Simulation summary

formula & space group & case & functional & result & expt. \\
\hline
Sn2PtS6 & P-3m1, no. 164 & - & r²SCAN+rVV10 & unit-cell parameter a 3.621 Å; unit cell dimension c 17.11 Å; density 5.341 g/cc; avg. NN distance rNN 2.509 Å & - \\
RhSb2 & P21/c & +1.2% uniaxial strain along [100] & DFT (r2SCAN) & unit-cell parameter a 6.737 Å; unit-cell edge length b 6.590 Å; unit cell dimension c 6.739 Å; density 8.613 g/cc; avg. NN distance rNN 2.629 Å; d_min(Sb–first shell) 2.604 Å & RhSb2 (P21/c): a = 6.616, b = 6.56, c = 6.686 Å (powder, on the paper's own axes); unstrained RhSb2 (P21/c): density = 8.89 g/cm³ (X-ray) \\
V2CoIrSi2 & P-4m2, no. 115 & - & hybrid DFT (HSE06) & unit-cell parameter a 3.892 Å; unit cell dimension c 11.16 Å; density 8.040 g/cc; avg. NN distance rNN 2.375 Å; d_min(Co–first shell) 2.336 Å; largest Co–ligand distance in the first coordination shell 2.356 Å & - \\
Sc2MnC2 & C2/m, no. 12 & - & DFT (r2SCAN) & unit-cell parameter a 10.33 Å; unit-cell edge length b 4.682 Å; unit cell dimension c 6.230 Å; density 4.260 g/cc; avg. NN distance rNN 1.989 Å; lattice angle β of the conventional cell 119.1 ° & - \\
AlGa2N3 & Cmc21, no. 36 & -4.5% uniaxial strain along [001] & DFT-PBEsol & unit-cell parameter a 9.568 Å; unit-cell edge length b 5.523 Å; unit cell dimension c 4.896 Å; density 5.351 g/cc; avg. NN distance rNN 1.891 Å; d_min(N–first shell) 1.868 Å & - \\
ZrTiTa2N4 & Pmm2 & -2% biaxial strain in the (001) plane & DFT (r2SCAN) & unit-cell parameter a 2.946 Å; unit-cell edge length b 5.352 Å; unit cell dimension c 5.295 Å; density 11.08 g/cc; avg. NN distance rNN 2.164 Å; d_min(Ti–first shell) 2.158 Å & - \\
HgZn4Te5 & R3m, no. 160 & +2% uniaxial strain along [0001] & DFT (r2SCAN) & unit-cell parameter a 4.361 Å; unit cell dimension c 54.97 Å; density 6.053 g/cc; avg. NN distance rNN 2.682 Å; d_min(Te–first shell) 2.659 Å; largest Te–ligand distance in the first coordination shell 2.826 Å & - \\
Mn5FeC2 & Pmn21, no. 31 & - & DFT (r2SCAN) & unit-cell parameter a 6.581 Å; unit-cell edge length b 4.910 Å; unit cell dimension c 4.402 Å; density 8.278 g/cc; avg. NN distance rNN 1.957 Å; d_min(C–first shell) 1.932 Å & - \\
IrNiCu3Al5 & Cm, no. 8 & - & DFT (r2SCAN) & unit-cell parameter a 12.08 Å; unit-cell edge length b 4.039 Å; unit cell dimension c 6.693 Å; density 6.965 g/cc; avg. NN distance rNN 2.455 Å; lattice angle β of the conventional cell 122.7 ° & - \\
Ga8P4As3Sb & P3m1, no. 156 & +2% uniaxial strain along [11-20] & DFT (r2SCAN) & unit-cell parameter a 3.958 Å; unit cell dimension c 26.08 Å; density 4.764 g/cc; avg. NN distance rNN 2.403 Å; strain averaged over the two transverse directions -0.444 % & - \\
NbPdSi & Pnma, no. 62 & -1% uniaxial strain along [100] & DFT (r2SCAN) & unit-cell parameter a 6.400 Å; unit-cell edge length b 3.772 Å; unit cell dimension c 7.460 Å; density 8.387 g/cc; avg. NN distance rNN 2.507 Å; d_min(Si–first shell) 2.419 Å & NbPdSi (Pnma): a = 6.43, b = 3.767, c = 7.444 Å (Guinier powder X-ray diffraction, on the paper's own axes) \\
2H beta-CuCNS & - & - & hybrid DFT (HSE06) & unit-cell parameter a 3.888 Å; unit cell dimension c 10.94 Å; density 2.820 g/cc; avg. NN distance rNN 1.476 Å; d_min(C–first shell) 1.161 Å; largest C–ligand distance in the first coordination shell 1.161 Å & a = 3.85, c = 10.938 Å; CuCNS (phase not stated): density = 2.85 g/cm³ (described as amorphous powder) \\
Hf5Si & Cmmm & at 5 GPa & DFT (r2SCAN) & unit-cell parameter a 4.204 Å; unit-cell edge length b 13.58 Å; unit cell dimension c 4.091 Å; density 13.09 g/cc; avg. NN distance rNN 2.934 Å; average Hf-site bond length (12 nearest neighbors) 3.030 Å & - \\
Ge2Ga2Te5 & P-3m1 & +0.5% biaxial strain in the (0001) plane & r²SCAN+rVV10 & unit-cell parameter a 4.104 Å; unit cell dimension c 16.67 Å; density 6.300 g/cc; avg. NN distance rNN 2.820 Å; d_min(Ge–first shell) 2.887 Å; largest Ge–ligand distance in the first coordination shell 2.951 Å & - \\
MgGaF5 & C2/c & -2.4% biaxial strain in the (100) plane & hybrid DFT (HSE06) & unit-cell parameter a 8.401 Å; unit-cell edge length b 5.858 Å; unit cell dimension c 7.281 Å; density 3.910 g/cc; avg. NN distance rNN 1.864 Å; d_min(F–first shell) 1.827 Å & - \\
Ba2UMnS6 & Fm-3m, no. 225 & - & DFT-PBEsol & unit-cell parameter a 9.828 Å; density 5.318 g/cc; avg. NN distance rNN 2.623 Å & - \\